DFT results

MnTe [F-43m], on the lattice of MgTe; optB88-vdW (remark: without LO-TO splitting); highest zone-center phonon frequency 159 cm-1; vs observed: MnTe (F-43m): highest zone-centre phonon = 190 cm⁻¹ (film, 17 K, Raman scattering)
LaNiSiN [P4/nmm, no. 129]; PET-OMAD-S (machine-learned potential) (remark: without LO-TO splitting); highest zone-center phonon frequency 785 cm-1
Hf3S2Se3Te [P3m1, no. 156]; HSE06+D3(BJ) (remark: without LO-TO splitting); highest zone-center phonon frequency 317 cm-1
CsBa2O6At [R-3], on the lattice of RbBa2O6At; r2SCAN (remark: without LO-TO splitting); highest zone-center phonon frequency 672 cm-1
NbCd2Ag [P4/mmm]; PET-OMAD-S (machine-learned potential) (remark: without LO-TO splitting); highest zone-center phonon frequency 185 cm-1
cadmium zinc telluride (Cd3ZnTe4) [Amm2, no. 38], uniaxial strain ∥ [100]: -3%; PBEsol (remark: without LO-TO splitting); highest zone-center phonon frequency 167 cm-1
B2 CoFe; MACE-MPA-0 (machine-learned potential) (remark: without LO-TO splitting); highest zone-center phonon frequency 223 cm-1
La2Ge2Se [R-3m, no. 166]; r2SCAN (remark: without LO-TO splitting); highest zone-center phonon frequency 167 cm-1